Simulation summary

- tetragonal LuVRu₄Sn₂ [P4/mmm]: r2SCAN meta-GGA energy of formation -0.43 eV per atom
- tetragonal Eu₃Dy₂Si₃ [P4/mbm]: r2SCAN meta-GGA (remark: 4f moments left out; the magnetic order is undecided) net moment 2.75 μB per atom
- Ba2CuNiMn2N3 [Immm]: r2SCAN meta-GGA volume 16.6 Å³ per atom
- hexagonal AlPO₄ [P6₄22], (112̄4)-oriented surface: r2SCAN meta-GGA surface energy 1.30 J/m²
- orthorhombic Y₉Sb₇O₂₄ [Cmm2]: HSE06 hybrid DFT computed band gap 3.56 eV
- rhombohedral Ni₆Ir [R3̄]: r2SCAN meta-GGA largest atomic moment 0.84 μB, magnetisation 0.80 T, size of the spin polarisation at Fermi level 67 %, lead of parallel spins over the best other order 64 meV per magnetic atom
- tetragonal BaMgAsF [P4/nmm]: r²SCAN+rVV10 shear modulus 31 GPa, Young's modulus 77 GPa
- cubic SnS [P2₁3]: r²SCAN+rVV10 volume 26.6 Å³ per atom [expt.: SnS (Pnma): volume = 24.19 Å³/atom (diffraction)]
- Zn4As2Se [P3m1]: r²SCAN+rVV10 energy of formation -0.32 eV per atom
- monoclinic Li₂MnO₃: r²SCAN+U density 3.93 g/cm³ [expt.: density = 3.868 g/cm³ (monoclinic C/2m, powder, pycnometry)]
- tetragonal Rh₂FeAl [P4/mmm]: r2SCAN meta-GGA largest atomic moment 3.43 μB, magnetisation 0.98 T, size of the spin polarisation at Fermi level 43 %, lead of parallel spins over the best other order 17 meV per magnetic atom
- orthorhombic Lu₈O₁₁ [P2₁2₁2₁], no spin: r2SCAN meta-GGA volume 14.7 Å³ per atom
- ZnGeSiO5 [Pc]: r2SCAN meta-GGA density 3.41 g/cm³, cohesive energy 5.19 eV/atom
- tetragonal YCuOSe [P4/nmm]: HSE06 hybrid DFT computed least direct gap 2.43 eV [expt.: optical gap = 2.58 eV (tetragonal, powder, direct, diffuse reflection)]
- monoclinic CmPS₃ [P2₁/c]: r²SCAN+rVV10 energy of formation -1.27 eV per atom
- rhombohedral Ti₃Nb₃CdGa [R3]: r²SCAN+rVV10 (remark: the magnetic order is undecided) largest atomic moment 0.24 μB, magnetisation 0.12 T, size of the spin polarisation at Fermi level 19 %, lead of parallel spins over the best other order 2 meV per magnetic atom
- orthorhombic Cu₅NbO₄ [Immm]: r2SCAN meta-GGA density 6.75 g/cm³, energy above competing phases 265 meV/atom, cohesive energy 4.70 eV/atom, states at Fermi level 0.35 per eV per atom
- LaCo2AlO5 [P21/c]: r²SCAN+U (remark: the magnetic order is undecided) net moment 0.00 μB per atom
- orthorhombic CrMnAsF [Pmmn]: r²SCAN+rVV10 density 5.86 g/cm³, energy above competing phases 81 meV/atom, cohesive energy 4.02 eV/atom, states at Fermi level 0.31 per eV per atom
- orthorhombic VCo₃Be₂ [Cmcm]: r2SCAN meta-GGA shear modulus 141 GPa, Young's modulus 351 GPa
- tetragonal ZrCo₃Rh₄ [P4/mmm]: r2SCAN meta-GGA largest atomic moment 2.31 μB, magnetisation 0.88 T, size of the spin polarisation at Fermi level 43 %, lead of parallel spins over the best other order 61 meV per magnetic atom
- monoclinic NiP₂O₆ [C2/c]: r2SCAN meta-GGA shear modulus 62 GPa, Young's modulus 154 GPa
- Fr4SnTe4 [P-43n]: r²SCAN+rVV10 density 5.34 g/cm³, energy above competing phases 6 meV/atom
- hexagonal ZnGa₂O₂ [P6₃/mmc]: r2SCAN meta-GGA volume 13.9 Å³ per atom
- Be2CO4 [I-42d], (001) surface: r2SCAN meta-GGA surface energy 0.99 J/m²
- trigonal NiHfSe₄ [P3̄m1]: r²SCAN+rVV10 energy of formation -0.90 eV per atom
- orthorhombic NiV₂O₄ [Imma]: r²SCAN+U energy of formation -2.11 eV per atom
- CrThS3 [Pnma]: HSE06 hybrid DFT computed band gap 1.92 eV
- orthorhombic Hf₃Se [Cmcm], (010)-oriented surface: r2SCAN meta-GGA work function 3.88 eV
- tetragonal NiW₂O₆ [P4₂/mnm]: r²SCAN+U net moment 0.00 μB per atom
- orthorhombic BaCrMoTe₄ [Pnma]: r2SCAN meta-GGA net moment 0.00 μB per atom
- Tl2InTaS5 [Cc]: r2SCAN meta-GGA net moment 0.00 μB per atom